First-principles data

WC predicts that BaB2HfO6 (space group R-3) has an average volume per atom of 13 Å3/atom. When BaB2HfO6 (R3c) is measured, the volume is 13.00 Å³/atom (295 K, diffraction).
r²SCAN+D3(BJ) predicts that body-centered cubic Ar (remark: doubtful: two programs disagree under rVV10) has an average volume per atom of 38 Å3/atom.
rVV10 predicts that C6F4I2 (space group P21/c) (-1% biaxial strain in the (001) plane) has an average volume per atom of 17 Å3/atom. In the lab, unstrained C6F4I2 (P21/c) shows a volume of 17.39 Å³/atom (180 K, diffraction).
DFT (r2SCAN) predicts that alpha-MoB$_{2}$ (-3% biaxial strain in the (11-20) plane) has an average volume per atom of 8 Å3/atom. Experiment gives unstrained MoB2 (P6/mmm) a volume of 8.27 Å³/atom (diffraction).
HSE12s gives Mn3Fe2IrSi6 (space group C2/m) an average volume per atom of 11 Å3/atom.
rVV10 predicts that C$_{2}$Cl$_{4}$N$_{3}$P (space group Cmcm, no. 63) has an average volume per atom of 19 Å3/atom.
MACE-MPA-0 (machine-learned potential) predicts that In2S (space group C2/m) (remark: doubtful: it relaxed to a cell whose proportions differ from the given one's by over 8%) has an average volume per atom of 28 Å3/atom.
PET-OMat-S (machine-learned potential) gives BaCaAl4O8 (space group Pm) (-2.25% biaxial strain in the (100) plane) an average volume per atom of 11 Å3/atom.
r²SCAN+SOC gives alpha-CdUO$_{4}$ an average volume per atom of 13 Å3/atom. Experiment gives CdUO4 (Cmmm) a volume of 14.09 Å³/atom (diffraction).
rVV10 gives PtTaSSe$_{3}$ (space group P3m1, no. 156) an average volume per atom of 22 Å3/atom.
DFT (r2SCAN) predicts that SnZnCu$_{2}$Se$_{2}$Te$_{2}$ (space group C2, no. 5) (+0.75% uniaxial strain along [001]) has an average volume per atom of 26 Å3/atom.
DFT (r2SCAN) gives GaIn$_{3}$As$_{3}$P (space group P4/mmm, no. 123) (-1.2% biaxial strain in the (001) plane) an average volume per atom of 21 Å3/atom.
DFT (r2SCAN) predicts that Bi$_{2}$SnHg (space group Fm-3m, no. 225) (at 1.5 GPa) has an average volume per atom of 28 Å3/atom.
SevenNet-l3i5 (machine-learned potential) predicts that Eu2STe (space group P4/mmm) (+3% uniaxial strain along [100]) has an average volume per atom of 31 Å3/atom.
SevenNet-0+D3(BJ) (machine-learned potential) gives Bi$_{4}$Ba$_{5}$ (space group Cmce, no. 64) an average volume per atom of 43 Å3/atom.
DFT (r2SCAN) predicts that SnSi$_{2}$O$_{6}$ (space group C222, no. 21) (at 5 GPa) has an average volume per atom of 15 Å3/atom.